SrP2O6 (P21/c): calculated and measured properties

### Volume
| source | value | notes |
|---|---|---|
| r²SCAN0 | 13.74 Å³/atom | calculated |
| HSE06 | 14.14 Å³/atom | calculated |
| r2SCAN | 13.89 Å³/atom | calculated |
| lab | 13.76 Å³/atom | diffraction |